Computed values

PW91 run on vanadium dioxide (VO₂) (P4₂/mnm), in the SnO₂ lattice finished: net moment = 0.33 μB/atom
PET-OMat-S+D3(BJ) (machine-learned potential) run on tetragonal PTO (P4mm) (remark: without LO-TO splitting) finished: top optical phonon = 667 cm-1; vs lab value: highest zone-centre phonon = 794 cm⁻¹ (tetragonal, single crystal, A1(LO3) mode, Raman)
r2SCAN run on AuZr₂ (I4/mmm) finished: volume = 21.1 Å³/atom; vs lab value: volume = 20.52 Å³/atom (diffraction)
PBE run on bismuth (Bi) (Fm3̄m) finished: mean distance to the nearest neighbour = 3.554 Å, lattice constant a = 5.025 Å, mean distance from the Bi site to its 12 nearest neighbours = 3.554 Å
PET-OMAD-S+D3(BJ) (machine-learned potential) run on AlN₆Sc₅ (P6̄m2) finished: energy of formation = -1.89 eV/atom
PBE+D2 run on niobium(V) oxide (Nb₂O₅) (I4/mmm) finished: calculated smallest direct gap = 1.074 eV; vs lab value: Nb2O5 (orthorhombic, Pbam): band gap = 3.5 eV
PET-OMAD-S (machine-learned potential) run on AuSi₃Sr (I4mm), biaxially strained by +0.75% in the (001) plane finished: lowest optical phonon at the zone centre (negative if imaginary) = 98.10 cm⁻¹
PET-OMAD-S+D3(BJ) (machine-learned potential) run on ordered Ga₀.₅Al₀.₅As (P3m1), biaxially strained by +1.5% in the (0001) plane finished: volume = 22.6 Å³/atom
SevenNet-0 (machine-learned potential) run on HfVO4 (Pc) finished: lowest optical phonon at the zone centre (negative if imaginary) = 56.98 cm⁻¹
GFN1-xTB (tight binding) run on Ge₂Si₃Sn (P3m1) finished: elastic constant C44 = 24.77 GPa, Poisson's ratio (Hill average) = 0.316, Vickers hardness (empirical estimate) = 4.529 GPa, longitudinal speed of sound in a polycrystal = 5.298 km/s, transverse speed of sound in a polycrystal = 2.751 km/s, elastic Debye temperature = 316.4 K
PBEsol run on L12 ScAl3 (Pm-3m) finished: density = 3.092 g/cm³, mean distance to the nearest neighbour = 2.881 Å, lattice constant a = 4.074 Å, mean distance from the Al site to its 12 nearest neighbours = 2.881 Å; vs lab value: density = 3.032 g/cm³ (X-ray density), a = 4.103 Å (L12 ordered cubic, 300 K)
PBE run on scheelite-type potassium pertechnetate (I4₁/a), at a pressure of 9 GPa finished: change in volume = -21.48 %